According to DFT (LDA), monoclinic BrC2IY2 (Cm) (remark: doubtful: it includes the strain energy of another functional's geometry) has a formation energy from the elements of -1.2 eV atom⁻¹.

According to PET-OMat-S+D3(BJ) (machine-learned potential), SnSSe (P21/m) has a formation energy from the elements of -0.5 eV atom⁻¹.

According to DFT (PBE), orthorhombic PdS2 (Pbca) has a density of electronic states g(E) within roughly 0.4 eV on either side of the Fermi level of 0.203 states/eV per atom.

At the HSE06@PBE level, cubic S2Sn(001) surface (Fd-3m) (7.9 Å thick film) shows an ionisation energy of 6.6 eV. Experiment gives S2Sn (2H polytype, hexagonal layered, P-3m1) an ionisation energy of 6.44 eV (single crystal, (001) face, 300 K, XPS valence band and secondary electron cut-off).

According to DFT (LDA), a nanosheet of rhombohedral S2Ta (R-3m) (1-layer) has an electron work function of 5.3 eV. When S2Ta (P63/mmc) is measured, the work function is 5.6 eV.

According to hybrid DFT (HSE06), a neutral selenium interstitial in B3 BeSe (54 atoms per supercell) has a calculated largest Eg near the Fermi energy of 2.670 eV and a calculated energy gap between occupied and unoccupied states of 2.670 eV. As measured, undoped BeSe (adamantine, F-43m) has a band gap of 4.3 eV (300 K).

According to PBE+SOC, a (001) thin film of HfNi (film thickness ~10 Å) has a calculated band-gap energy of 0.0 eV.

According to DFT (PBEsol), δ′-NTi2 has an a of 4.107 angstrom, a c of 8.774 angstrom, a theoretical density of 4.926 g/cc, a mean nearest-neighbor separation of 2.030 angstrom and a shortest interatomic contact of 2.030 angstrom. In experiments on it, a = 4.14, c = 8.805 Å (δ', 298 K, nominal composition, outside single-phase range). In experiments on NTi2 (P42/mnm), the density is 4.91 g/cm³ (X-ray density).

At the DFT (LDA) level, tetragonal BiO2Y2 (I4/mmm) shows an atomic volume of 19 Å^3/atom.

According to revPBE, rhombohedral AsSe3Tl3(11-20) surface (R3m) (4.9 Å thick film) has an electron affinity of 2.4 eV.

According to SevenNet-l3i5 (machine-learned potential), trigonal Fe2Mn(0001) surface (P-3m1) (4.9 Å thick film) has a surface energy per unit area of 1.8 J m⁻².

According to DFT (LDA), cotunnite-type F2Pb(010) surface (9.6 Å thick film) has an electron affinity of 2.2 eV.

At the HSE06@PBE level, the (11-20) surface of MgCdSSe (P3m1) (16.7 Å film) shows an electron affinity of 3.9 eV.

At the GFN1-xTB (tight binding) level, a neutral S vacancy (next to 3 Mo) in ZrMoS4 (P-6m2) (24-atom cell) (remark: doubtful: it relaxed to a cell whose proportions differ from the given one's by over 8%) shows a density of electronic states g(E) within roughly 0.4 eV on either side of the Fermi level of 0.376 states/eV per atom.

At the MACE-MPA-0 (machine-learned potential) level, triclinic Al6In3Zn (P1) shows a bulk modulus K of 47 GPa.

According to SevenNet-0 (machine-learned potential), trigonal CSiSn(11-20) surface (P3m1) (3.6 Å thick film) has a surface energy per unit area of 1.0 J m⁻².

According to DFT (PBEsol), hexagonal CaCdPb(10-10) surface (P-62m) (20.0 Å thick film) has a mean nearest-neighbor separation of 3.065 angstrom, a separation of the film's two opposite outermost atomic planes of 18.69 angstrom and a shortest interatomic contact of 2.936 angstrom.

According to MACE-MPA-0 (machine-learned potential), a neutral germanium antisite on the tin site in tetragonal GeSi2Sn (P-4m2) (32-atom cell, chemical potentials of the pure elements) has a formation energy of -0.2 eV.

At the DFT (PBE) level, the (110) surface of VMnN (I41md) (5.6 Å film) shows an electron work function of 3.8 eV.

According to PET-OMat-S (machine-learned potential), CdSnAsP (I212121) has an atomic volume of 28 Å^3/atom.

According to DFT (PBEsol), the neutral oxygen vacancy (next to 3 In and 1 Zn) in rhombohedral GaInO4Zn (R3m) (28-atom cell, chemical potentials of the pure elements) has a formation energy of 4.2 eV.

At the DFT (r2SCAN) level, the (001) surface of Ti2MoSi6 (C222) (6.5 Å film) shows a surface energy per unit area of 2.1 J m⁻².

According to DFT (PBEsol), the neutral nickel vacancy in orthorhombic CoNiSi4 (Pmmn) (24 atoms per supercell) has a density of electronic states g(E) within roughly 0.4 eV on either side of the Fermi level of 0.242 states/eV per atom.

At the DFT (r2SCAN) level, Te substituting for Br in RbSn2AsBr2 (P-6m2) (1 in 8) (remark: doubtful) shows a substitution energy E_sub of 1.3 eV.

At the DFT (PBE) level, orthorhombic NbP2Ta (Imm2) shows a formation energy from the elements of -1.0 eV atom⁻¹.

At the DFT (PBE) level, chlorine substituting for boron in monoclinic B2C2Y (C2/m) (substituted fraction x = 1/12) shows a substitution energy E_sub of 5.2 eV.

At the LAK level, cubic Al4AsP3 (P-43m) shows an atomic volume of 21 Å^3/atom.

According to HSE06@PBE, trigonal AlGaN2(11-20) surface (P3m1) (9.4 Å thick film) has a calculated lowest direct bandgap of 3.642 eV.

At the PBE+D4 level, wurtzite CdSe shows a calculated lowest direct bandgap of 0.601 eV. Measurements on CdSe (P63mc) find a band gap of 1.7 eV (hexagonal).

According to DFT (PBEsol), orthorhombic CaTe3Zr (Pnma) (remark: doubtful) has an atomic volume of 30 Å^3/atom.

At the PET-MAD-S 1.6 (machine-learned potential) level, orthorhombic GePt2Si (Pmc21) shows a lowest ω_opt(Γ) (< 0 if imaginary) of -32.37 cm⁻¹.

At the PET-OMat-S (machine-learned potential) level, tetragonal Ba2NPPd4Sb2 (P4mm) (remark: doubtful: it relaxed to a cell whose proportions differ from the given one's by over 8%) shows an atomic volume of 23 Å^3/atom.